| Formula | Space group | System | experiment | Method | Remark | Result |
|---|---|---|---|---|---|---|
| ordered GaTe0.25Se0.5S0.25 | P3m1 | -4.5% biaxial strain in the (0001) plane, other dimensions held | - | HSE06 | - | calculated bandgap 0.68 eV |
| NiAs-type SbTi | - | - | - | rSCAN | - | calculated bandgap 0.00 eV |
| Co3AsO4F3 | R3 | - | - | r2SCAN | - | magnetization M 0.00 Bohr magnetons per atom |
| Sn4SSe7 | - | sheet | - | HSE06 | doubtful | ionisation energy 6.64 eV |
| hexagonal O3Y2 | P-3m1 | - | O3Y2 (Ia-3): volume = 14.90 Å³/atom (295 K, diffraction) | PET-OMat-S (machine-learned potential) | - | cell volume per atom 13.7 Å³ per atom |
| zinc-blende Si0.5Ge0.5 | - | - | - | PBEsol | - | GH 55.35 GPa; modulus of elasticity (Hill average) 135.3 GPa; energy per atom referenced to the P3m1 structure 3.80 meV atom⁻¹; Poisson's ratio (Voigt–Reuss–Hill average) 0.222; Vickers hardness predicted by an empirical model 8.357 GPa |
| FFeLi2O2 | P-3m1 | - | - | PBE+U | - | ΔEf -2.37 eV/atom |
| MoSeTe | Pm | - | - | LDA | - | DOS within ~0.4 eV of EF 0.352 states/eV per atom |
| Ba2FeO6Ta | Fm-3m | - | - | optB88-vdW | - | magnetization M 0.50 Bohr magnetons per atom |
| CsCl-type AlPt | - | +1.5% biaxial strain in the (001) plane | - | PBE | - | lowest Γ-point phonon frequency excluding acoustic modes (imaginary reported as negative) 203.8 1/cm |
| ilmenite-type O3SnZn | - | - | - | LDA | - | cell volume per atom 11.1 Å³ per atom |
| antifluorite Na2Te | - | +0.8% uniaxial strain along [111] | - | PBE | - | static relative permittivity 8.1 |